Calculated properties

compound & symmetry & case & functional & result & measured \\
\hline
K8Pb3ZnCl16 & C2/m & - & r²SCAN+rVV10 & shear modulus 10 GPa; Young's modulus 25 GPa & - \\
Bi4Ta2O11 & P-1, No. 2 & (001) face & band alignment (HSE06, as a correction to r²SCAN) & limiting barrier from InP by HSE06 at the most stable face 0.81 eV & - \\
PdV2O6 & C2/c, No. 15 & - & r²SCANh & formation energy -2.0 eV per atom & - \\
SrLaNi8B2 & P6/mmm, No. 191 & interstitial O atom (O_i) & DFT-r2SCAN & binding energy of one added O atom 1.87 eV; volume that one added O atom takes up 8.4 Å³; change of the cell's net moment with one O atom added 0.00 μB & - \\
Nb2IrTe6 & P-31m, No. 162 & spin-unpolarized & r²SCAN+rVV10 & density 7.69 g/cm³; cohesive energy 4.35 eV/atom; states at Fermi level 0.861 per eV per atom & - \\
ramsayite (Na2Ti2Si2O9) & - & - & DFT-r2SCAN & shear modulus 68 GPa; Young's modulus 168 GPa & - \\
bcc Ta & - & spin-unpolarized & DFT-r2SCAN & volume 18 Å³ per atom & Ta (Im-3m): volume 18.06 Å³/atom (diffraction) \\
CdIn2S4 & Fd-3m & start: r²SCAN & G0W0 from r²SCAN & least direct gap by G0W0 from r2SCAN 2.48 eV; excess of the least direct gap over the band gap by G0W0 from r2SCAN 0.14 eV & smallest direct gap 2.62 eV (spinel, 300 K, allowed transition, optical) \\
Ti5N2 & C2/c, No. 15 & (11-1) face & DFT-PBEsol & surface energy 2.5 J/m² & - \\
LaPt4B & P6/mmm, No. 191 & - & DFT-r2SCAN & theoretical band gap 0.0 eV & - \\
trirutile Ta2VO6 & - & (110) face & DFT-PBEsol & surface energy 1.0 J/m² & - \\
Ba2MgSn6 & P-3m1, No. 164 & (20-21) face & RPBE & adsorption energy of whole NH3 in RPBE -0.49 eV & - \\
SrWN3 & C2/c, No. 15 & - & DFT-r2SCAN & formation energy -0.6 eV per atom & - \\
YIrSi & P213 & (100) surface & DFT-r2SCAN & work function 3.9 eV & - \\
orthorhombic NdCrO3 & - & - & DFT-r2SCAN & volume 12 Å³ per atom & volume 11.33 Å³/atom (diffraction) \\
Nb3WMo6 & P21/m & (113) surface & DFT-r2SCAN & work function 4.5 eV & - \\
PrRh2Zn4 & P4_2/mnm, No. 136 & (110) face & DFT-r2SCAN & work function 4.2 eV & - \\
Y2CuGe3 & Fmmm, No. 69 & dilute Zn impurity & DFT-r2SCAN & heat of solution of Zn 0.00 eV; heat of solution of Zn at saturation 0.26 eV; change of volume by one atom of Zn 1.3 Å³ & - \\
Hf3ZrN2 & C2/m & - & DFT-PBEsol & formation energy -1.3 eV per atom & - \\
Li2CaSiO4 & I-42m, No. 121 & - & HISS & theoretical band gap by HISS 8.29 eV; theoretical excess of the least direct gap over the band gap by HISS 0.50 eV & - \\
Cd32Te16Se16I & I-42m, No. 121 & spin-unpolarized & r²SCAN+rVV10 & volume 32 Å³ per atom & - \\
Li2Ga & Cmcm, No. 63 & - & r²SCAN+rVV10 & bulk modulus 36 GPa & - \\
TaNbC2 & R-3m & - & DFT-r2SCAN & density 11.06 g/cm³; energy above competing phases 18 meV/atom; cohesive energy 8.05 eV/atom; states at Fermi level 0.33 per eV per atom & - \\
Pt12Si5 & I4/m, No. 87 & - & DFT-r2SCAN & density 16.42 g/cm³; energy above competing phases 122 meV/atom; cohesive energy 5.96 eV/atom; states at Fermi level 0.35 per eV per atom & density 16.11 g/cm³ (β, Ni12P5 type) \\